EAM (force field) predicts that Pt2Ni3Cu5 (C2/m, #12) has a bulk elastic modulus of 178 GPa.
DFT-PBEsol predicts that ScPb2TaO6 (P4/mmm) has a calculated Eg of 2.00 eV.
DFT-PBE gives TaVS5 (Pmm2, #25) (remark: doubtful) an average volume per atom of 21.4 A^3/atom.
DFT-PBE gives Mg2Sn3O5 (R3m) an E_f of -1.52 eV per atom.
PET-MAD-S 1.6 (machine-learned potential) predicts that B20 cobalt monosilicide (P2_13, #198) ((111) in-plane biaxial strain of +1.5%, no out-of-plane cell relaxation) has a lowest zone-center optical phonon frequency (negative if imaginary) of 172.6 cm⁻¹.
DFT-PBE gives NbTaS2Se2 (P3m1, #156) (-3% biaxial strain parallel to (0001)) a calculated Eg of 0.00 eV.
SevenNet-l3i5 (machine-learned potential) predicts that ordered Hf0.5Zr0.5O2 (P2_1/m, #11) has an E_f of -3.40 eV per atom.
rigid-ion Morse (force field) predicts that Si2GeO6 (C2) (-1.5% biaxial strain in the (001) plane) has an average volume per atom of 13.4 A^3/atom.
DFT (LDA) gives Cs2NaScF6 (Fm-3m, #225) a Voigt–Reuss–Hill shear modulus of 26.56 GPa, a Young's modulus (Voigt–Reuss–Hill average) of 68.06 GPa, an elastic stiffness constant C11 of 85.57 GPa, an elastic stiffness constant C12 of 35.04 GPa and an elastic stiffness constant C44 of 27.46 GPa.
DFT-PBE predicts that Sn4S5SeTe2 (Cm, #8) (+1.5% biaxial strain parallel to (010)) has a strain energy Es of 1.648 meV per atom and a mean in-plane normal stress in the tension-positive convention of 0.619 GPa.
DFT-PBE predicts that LaTiAl2O6 (R32, #155) has a net magnetic moment μ of 0.10 Bohr magnetons per atom.
PBE+U gives Li4FeF7 (F-43m) a cell parameter a of 8.390 angstrom.
HSE06@PBE gives β-quartz silicon(IV) oxide ([1-100] axis strained uniaxially by -3.6%) a calculated smallest valence-to-conduction band gap at the same k-point of 7.542 eV. Experimentally, unstrained SiO2 (P42/mnm) has an optical gap of 8.75 eV (single crystal, 290 K, optical absorption threshold).
DFT-r2SCAN gives SnSi2O6 (C2, #5) an E_f of -2.52 eV per atom.
LAK predicts that ordered In0.75Al0.25N (Pm, #6) has an average volume per atom of 14.6 A^3/atom.
LDA (VWN) gives YNbSe2Te2 (P-6m2) a D(E) averaged from about 0.2 eV below to about 0.2 eV above EF of 0.981 states/eV per atom.